Ti$_{4}$CuAl$_{3}$ [P4/mmm, tetragonal], Ge-for-Al substitution (site 2 of 2), 1 out of 12 | r2SCAN | cell parameter a 2.804 Å | c-axis lattice parameter 15.76 Å | mean dopant–neighbour distance over the 12 closest atoms 2.829 Å | relative change in volume per atom -0.413 %
BaCaAu$_{2}$Sb$_{2}$ [P$\bar{3}$m1, trigonal] | r2SCAN | cell parameter a 4.724 Å | c-axis lattice parameter 8.738 Å
Zr$_{3}$SnO$_{8}$ [P$\bar{4}$3m, cubic], Ga-for-Sn substitution, 1 out of 4 | r2SCAN | cell parameter a 5.119 Å | mean dopant–neighbour distance over the 4 closest atoms 1.872 Å | relative change in volume per atom -0.547 %
BaScZn$_{2}$ [P4/mmm, tetragonal] | r2SCAN | cell parameter a 3.590 Å | c-axis lattice parameter 7.640 Å | density 5.278 g/cm3 | average nearest-neighbour interatomic distance 2.976 Å | shortest interatomic distance 2.746 Å
TiNiSi-type MnNiGe | r2SCAN | cell parameter a 6.112 Å | lattice constant b 3.662 Å | c-axis lattice parameter 7.053 Å | density 7.837 g/cm3 | average nearest-neighbour interatomic distance 2.402 Å | shortest interatomic distance 2.324 Å [experiment: a = 6.041, b = 3.717, c = 7.078 Å (100 K, synchrotron powder XRD, on the paper's own axes)]
stannite Cu$_{2}$ZnSiTe$_{4}$, Se-for-Zn substitution, 1 out of 4 | r2SCAN | cell parameter a 6.060 Å | c-axis lattice parameter 11.80 Å | mean dopant–neighbour distance over the 4 closest atoms 2.967 Å | relative change in volume per atom 1.897 %
AlNbO$_{4}$ [P2, monoclinic], Ta-for-Nb substitution (site 2 of 2), doped with 16.7% tantalum | r2SCAN | cell parameter a 5.921 Å | lattice constant b 5.327 Å | c-axis lattice parameter 9.630 Å | mean dopant–neighbour distance over the 4 closest atoms 1.845 Å | relative change in volume per atom -0.129 %
In2Ga2AsSb3 [Pm], Ge substituting for In (site 2 of 2), 1 in 8 | r2SCAN | cell parameter a 7.233 Å | lattice constant b 4.378 Å | c-axis lattice parameter 7.598 Å | mean dopant–neighbour distance over the 4 closest atoms 2.660 Å | relative change in volume per atom -0.644 %